formula & symmetry & method & shear modulus (Hill average) [GPa] & Young's modulus (Hill average) [GPa] & Poisson's ratio (Hill average) & longitudinal speed of sound in a polycrystal [km/s] & transverse speed of sound in a polycrystal [km/s] & elastic Debye temperature [K] & measured \\
\hline
orthorhombic InNi$_3$ intermetallic & Pmmm, #47 & PET-OMat-S (machine-learned potential) & 44.96 & 122.7 & 0.364 & 4.779 & 2.207 & 314.1 & InNi3 (P63/mmc): Debye temperature = 297 K (single crystal, calorimetric, low-temperature specific heat) \\